Computed values

PET-OMAD-S (machine-learned potential) run on Ti (P6/mmm), +3% biaxial strain in the (10-10) plane finished: mean atomic volume = 17 Å^3/atom; vs expt.: unstrained Ti (P63/mmc): volume 17.66 Å³/atom (diffraction)